First-principles data

ordered In0.5Ga0.5Sb (P3m1, No. 156); LDA; volume: 31.1 A^3/atom
BPO4 (P1, No. 1), (001) in-plane biaxial strain of -2%; PBEsol; energy relative to the unstrained structure: 4.177 meV/atom; mean in-plane normal stress in the tension-positive convention: -3.289 GPa
HfZr3O8 (C2/m); PBE; electron band mass: 0.86 mₑ
ordered Na0.5Li0.5TaS3 (Cmmm, No. 65); r2SCAN; density ρ: 4.772 g/cm3; mean distance to the closest neighbouring atom: 2.506 Å; a-axis lattice constant: 9.155 Å; unit-cell edge length b: 9.187 Å; lattice constant c: 4.834 Å; S-site bond length averaged over the 2 nearest neighbours: 2.423 Å
ordered Sn0.5Si0.5O2 (C2, No. 5), [010] axis strained uniaxially by +1%; PBE; calculated band-gap energy: 2.43 eV
Fe5Co2Pd3 (P4/mmm, No. 123); MACE-MPA-0 (machine-learned potential); softest optical mode frequency at q = 0 (negative if unstable): 59.72 1/cm
ordered In0.5Ga0.5Se, free-standing 2D crystal; PBE (remark: doubtful); electron affinity: 4.56 eV
Gd2Pd9Ge3 (C2/c); PBE+U; volume: 17.1 A^3/atom
delta1-MoN, (0001) in-plane biaxial strain of +2.4%; rSCAN; volume: 10.4 A^3/atom [expt.: unstrained MoN (P63mc): volume = 10.01 Å³/atom (diffraction)]
famatinite-type Cu3AsSe4, (001) in-plane biaxial strain of -1%; PET-OMat-S (machine-learned potential); volume: 21.9 A^3/atom
Ca3NCl3 (Pm-3m, No. 221); HSE06@PBE; calculated smallest valence-to-conduction band gap at the same k-point: 2.767 eV
gray antimony (Sb); PBEsol (remark: doubtful); density of states within about 0.4 eV of the Fermi energy: 0.165 states/eV per atom
Pb2HgS3 (P-3m1); HSE06; calculated smallest valence-to-conduction band gap at the same k-point: 0.961 eV
Cu3GeO4 (Cm, No. 8); vdW-DF-cx (remark: doubtful: it includes the strain energy of another functional's geometry); E_form: -0.71 eV/atom
Ge2SiN4 (Cc, No. 9), (001) in-plane biaxial strain of -1.2%; PBEsol; calculated smallest valence-to-conduction band gap at the same k-point: 2.846 eV
rock-salt SnP (Fm-3m, No. 225); PBE; volume: 21.8 A^3/atom